Dy9Sb5O5 (P4/n): theory against experiment

Volume. Calculations give 22.43 Å³/atom with r2SCAN. In the lab it is 22.41 Å³/atom (296 K, diffraction).